## L11 NiCu (space group R-3m), -1.5% uniaxial strain along [0001]
PET-OMat-S (machine-learned potential) results
E_strain: 2.261 meV per atom
uniaxial stress σ (positive in tension): -4.364 GPa

## Pd3NiSi8 (space group Cmmm)
SevenNet-l3i5 (machine-learned potential) results
atomic volume: 15.5 Å3/atom

## VLuS4 (space group #141)
HSE results
computed direct band gap: 1.490 eV

## Zn2AgAu (space group #225)
r²SCAN results
DOS near EF (about ±0.2 eV): 0.227 states/eV per atom
average vF: 14.89 10⁵ m/s

## Ni3Pd3FeMn (space group #38)
MACE-MPA-0 (machine-learned potential) results
Hill-averaged shear modulus GH: 75.34 GPa
Young's modulus (Voigt–Reuss–Hill average): 196.4 GPa

## L12 Fe3Pt (space group Pm-3m)
CHGNet 0.3.0 (machine-learned potential) results
atomic volume: 13.0 Å3/atom
measured: volume 14.49 Å³/atom (diffraction)

## TiSnPb2O6 (space group #99)
LAK results
formation energy from the elements: -2.22 eV/atom

## ordered AuGa1.5Al0.5P3 (space group #8)
GGA-PBE results
atomic volume: 21.0 Å3/atom

## HfSnO4 (space group #31)
HSE06@PBE results
computed direct band gap: 4.091 eV

## GaSe (gallium monoselenide), isolated sheet
HSEsol results
computed direct band gap: 3.096 eV

## In4Au (space group #12)
PET-OMat-S (machine-learned potential) results
atomic volume: 26.2 Å3/atom

## SnMgNa2 (space group #194), uniaxially strained by +2% along [0001]
GGA-PBEsol results
atomic volume: 27.6 Å3/atom
measured: unstrained SnMgNa2 (P63/mmc): volume 27.85 Å³/atom (293 K, diffraction)

## Ni5Fe (space group #164), uniaxially strained by +1.2% along [0001]
PET-OMat-S (machine-learned potential) results
E_strain: 1.542 meV per atom
uniaxial stress σ (positive in tension): 3.733 GPa

## LiC (space group #71)
PBE+D3 results
atomic volume: 11.4 Å3/atom
measured: volume 11.99 Å³/atom (diffraction)

## CdTe (cadmium(II) telluride), +1.5% [110]/[001] shear strain
DFT-LDA results
E_strain: 0.497 meV per atom
shear stress τ: 0.317 GPa

## hexagonal-diamond Ge (space group P63/mmc), -1.6% biaxial strain in the (10-10) plane
GGA-PBEsol results
c-axis lattice parameter: 6.501 angstrom
theoretical density: 5.380 g cm⁻³
average nearest-neighbour interatomic distance: 2.437 angstrom
minimum first-shell distance around Ge: 2.437 angstrom
longest Ge bond length in the first coordination shell: 2.451 angstrom
out-of-plane strain normal to (10-10): 0.771 %
measured: Ge (P63/mmc): a = 3.986, c = 6.577 Å (nanostructure, synchrotron X-ray diffraction); unstrained Ge (diamond, Fd-3m): density 5.32 g/cm³ (298 K)

## SnTiSi2O8 (space group #115)
DFT-LDA results
remark: doubtful
harmonic mean of the directional hole effective masses: 1.762 m_0

## Cd3SnSe2Te2 (space group #6)
rVV10 results
avg. NN distance at the Cd site (3 neighbors): 2.986 angstrom

## RuO2 (space group Pa-3)
GGA-PBEsol results
lattice parameter a: 4.817 angstrom
theoretical density: 7.909 g cm⁻³
average nearest-neighbour interatomic distance: 1.972 angstrom
measured: a = 4.859 Å (time-of-flight neutron powder diffraction); RuO2 (rutile, P42/mnm): density 6.97 g/cm³

## ScTaO4 (scandium orthotantalate) (space group #36), under 15 GPa
MACE-MPA-0 (machine-learned potential) results
atomic volume: 11.7 Å3/atom

## ordered Ta0.6Nb0.4N (space group #38), -0.5% equibiaxial strain in (001)
r²SCAN results
DOS near EF (about ±0.2 eV): 0.035 states/eV per atom
E_strain: 1.345 meV per atom
mean biaxial stress (tension positive): -4.075 GPa

## ordered In0.5Ga0.5P (space group #156), -1.5% equibiaxial strain in (0001)
PBE0 results
computed electronic band gap: 2.43 eV
measured: unstrained In0.5Ga0.5P (phase not stated): band gap 1.8 eV

## 3C-carborundum
GGA-PBEsol results
me*: 0.29 m_0
measured: electron mass 0.31 m_e (zincblende)

## HfSiO4 (hafnium(IV) silicate) (space group #3), +4.5% [001]/[010] shear strain
GLLB-SC results
computed direct band gap: 8.341 eV